{"compound": "scheelite-type calcium molybdate", "space_group": "I4_1/a", "experiment": "C44 36.9 GPa (tetragonal 4/m, single crystal), Poisson's ratio 0.29, longitudinal speed of sound 5.601 km/s (tetragonal, single crystal, 298 K, Hill average of single-crystal constants, adiabatic, ultrasonic pulse), transverse speed of sound 3.06 km/s (293 K, Hill average from single-crystal elastic constants), Debye temperature 432.8 K (298 K, from elastic constants, Hill average from single-crystal elastic constants, ultrasonic pulse)", "method": "PET-OMAD-S (machine-learned potential)", "C44 [GPa]": 32.68, "VRH Poisson's ratio": 0.311, "longitudinal sound velocity v_l (polycrystalline) [km/s]": 5.434, "S-wave velocity of the polycrystalline material [km/s]": 2.847, "θ_D from the mean sound velocity [K]": 405.7}
{"compound": "nitratine (sodium nitrate)", "space_group": "R-3c", "experiment": "formation enthalpy -467.9 kJ/mol, or -0.9699 eV/atom (298 K)", "method": "PBE", "remark": "doubtful: it includes the strain energy of another functional's geometry", "heat of formation [eV per atom]": -0.95}
{"compound": "B3 beryllium telluride", "method": "LDA", "mean atomic volume [Å3/atom]": 21.5}
{"compound": "Rb2SiF6", "space_group": "Fm-3m", "experiment": "formation enthalpy -2838 kJ/mol (single crystal, 298 K)", "method": "PET-MAD-S 1.6 (machine-learned potential)", "heat of formation [eV per atom]": -3.44}
{"compound": "Li1 Na2", "space_group": "I4/mcm", "method": "r2SCAN", "calculated energy band gap [eV]": 0.00}
{"compound": "ordered Mg0.5Zn0.5O", "space_group": "P-6m2", "system": "-2% strain applied along the [1-100] axis", "method": "rigid-ion Morse (force field)", "remark": "without LO-TO splitting", "highest phonon wavenumber at q = 0 (without LO–TO splitting) [cm⁻¹]": 632}
{"compound": "KLiS", "space_group": "F-43m", "method": "PBEsol", "remark": "doubtful: the cell and its end members may not have kept one structure", "energy relative to the composition-weighted average of Li2S and K2S in their Fm-3m forms [meV/atom]": 241.0}
{"compound": "pyrite-type silicon diphosphide", "space_group": "Pa-3", "experiment": "volume 15.28 Å³/atom (diffraction)", "method": "PBEsol", "mean atomic volume [Å3/atom]": 15.4}
{"compound": "Mo2 Ta1", "space_group": "I4/mmm", "method": "MACE-MPA-0 (machine-learned potential)", "Hill-averaged shear modulus G_H [GPa]": 113.4, "E_Hill [GPa]": 303.7, "C11 [GPa]": 518.3, "C12 [GPa]": 191.1, "C13 [GPa]": 214.1, "C33 [GPa]": 561.1}
{"compound": "N1 Ti1 W1", "space_group": "R3m", "method": "SevenNet-l3i5 (machine-learned potential)", "incompressibility [GPa]": 236}
{"compound": "Ga1 H1 Sn1 Sr1", "space_group": "P3m1", "system": "+1.6% biaxial strain in (0001), no Poisson relaxation", "method": "MACE-MPA-0 (machine-learned potential)", "strain energy per atom [meV/atom]": 4.042, "average in-plane stress (σ_xx + σ_yy)/2 (tensile > 0) [GPa]": 1.765}
{"compound": "rocksalt zirconium nitride", "space_group": "Fm-3m", "system": "-0.75% biaxial strain parallel to (001)", "experiment": "unstrained ZrN (fcc, Fm-3m): resistivity 21 μΩ cm", "method": "PBEsol", "electron-phonon resistivity at 300 K [uOhm cm]": 10.7}
{"compound": "B2 RuGa", "space_group": "Pm-3m", "system": "-1% biaxial strain in the (110) plane", "method": "PBEsol", "D(E) averaged from about 0.2 eV below to about 0.2 eV above E_F [states/eV per atom]": 0.872, "avg. Fermi velocity v_F [10⁵ m/s]": 4.873, "isotropically averaged Drude plasma energy [eV]": 7.625, "direction-averaged ρλ [10⁻¹⁶ Ω m²]": 5.634, "strain energy per atom [meV/atom]": 3.429, "average in-plane stress (σ_xx + σ_yy)/2 (tensile > 0) [GPa]": -4.285}
{"compound": "K1 O2 Y1", "space_group": "R-3m", "method": "WC", "directional harmonic mean hole mass ⟨1/m_h*⟩⁻¹ [m0]": 1.038}
{"compound": "Al1 N3 Sc1 Y1", "space_group": "P3m1", "method": "r2SCAN+rVV10", "directional harmonic mean hole mass ⟨1/m_h*⟩⁻¹ [m0]": 0.430}
{"compound": "magnesium silicide", "space_group": "Fm-3m", "system": "-0.75% biaxial strain parallel to (001)", "method": "SevenNet-l3i5 (machine-learned potential)", "strain energy per atom [meV/atom]": 0.722, "average in-plane stress (σ_xx + σ_yy)/2 (tensile > 0) [GPa]": -0.725}
{"compound": "Ag1 Ga2 Ti1", "space_group": "P-6m2", "method": "r2SCAN", "heat of formation [eV per atom]": -0.20}
{"compound": "c-boron nitride", "experiment": "band gap 6.4 eV (zincblende, 300 K)", "method": "GW (G₀W₀@LDA)", "calculated energy band gap [eV]": 6.22}
{"compound": "zincblende Si0.5Ge0.5", "system": "+1% biaxial strain in (001), no Poisson relaxation", "method": "Tersoff (force field)", "strain energy per atom [meV/atom]": 2.605, "average in-plane stress (σ_xx + σ_yy)/2 (tensile > 0) [GPa]": 1.921}
{"compound": "TaRu2Al", "space_group": "P4/mmm", "method": "r2SCAN", "incompressibility [GPa]": 245}
{"compound": "antiperovskite Sr3NSb", "system": "+2.4% biaxial strain parallel to (111)", "method": "PBEsol", "incompressibility [GPa]": 43}
{"compound": "vacancy-ordered double perovskite cesium hexabromostannate", "method": "PBEsol", "mean atomic volume [Å3/atom]": 35.1}
{"compound": "C1 N1 Ru1 Ta1", "space_group": "P3m1", "method": "PBEsol", "remark": "doubtful", "electron-phonon resistivity at 300 K [uOhm cm]": 91.5}
{"compound": "Cd1 S1 Se1 Sn1", "space_group": "R3m", "method": "PBEsol", "Hill-averaged shear modulus G_H [GPa]": 25.30, "E_Hill [GPa]": 67.35, "C11 [GPa]": 103.0, "C12 [GPa]": 50.46, "C13 [GPa]": 51.81, "C33 [GPa]": 86.01}